Computed values

When Ni3Zn2 (Fdd2, #43) is calculated with r2SCAN meta-GGA, the Ni 3d contribution to N(EF) in states per eV per Ni atom is 0.77 and the Zn 3d contribution to N(EF) in states per eV per Zn atom is 0.014. When Hf4AlC2O (P-6m2, #187) is calculated with r2SCAN meta-GGA, the bulk elastic modulus is 174 GPa. We ran HSE06 hybrid DFT on SnS (Cmcm, #63) and found that its computed Eg^dir is 1.70 eV, its computed band gap including spin-orbit coupling is 1.30 eV and its computed direct gap Eg,dir with spin-orbit coupling included is 1.69 eV. Experiment gives SnS (Pnma) a smallest direct gap of 1.23 eV (20 K, photoreflectance). Experiment gives SnS (orthorhombic, distorted NaCl) a band gap of 1.09 eV (300 K, direct). When Ta6NbGa (Pm-3, #200) is calculated with r2SCAN meta-GGA, the Ta 5d contribution to N(EF) in states per eV per Ta atom is 0.66, the Nb 4d contribution to N(EF) in states per eV per Nb atom is 0.62, the Ga 4s contribution to N(EF) in states per eV per Ga atom is 0.015 and the Ga 4p contribution to N(EF) in states per eV per Ga atom is 0.096. When ScRuSb (Pnma, #62) is calculated with r2SCAN meta-GGA, the ⟨q_Bader⟩(Sc) is 1.55 e, the ⟨q_Bader⟩(Ru) is -1.02 e and the ⟨q_Bader⟩(Sb) is -0.53 e. We ran r²SCAN+rVV10 on PdN2F3 (C2/m) and found that its shortest N–N distance is 1.09 Å and its NN Pd–F separation is 1.87 Å. When MgZr2Ir2 (P4/mbm) is calculated with r2SCAN meta-GGA, the reflectance trough wavelength is 610 nm and the reflectance at the dip is 46 %. When YNiRhIn (F-43m) is calculated with r2SCAN meta-GGA, the bare conduction-electron plasma energy Ep is 5.01 eV, the first (lowest) plasmon energy is 13.03 eV, the plasmonic quality factor −ε1/ε2 at 633 nm is 0.10, the solar absorptance αs (opaque) is 41 %, the fraction of daylight transmitted by a 10-nm-thick film is 32 % and the mean imaginary dielectric constant ε₂ due to interband transitions at wavelengths of 800 to 2500 nm is 28.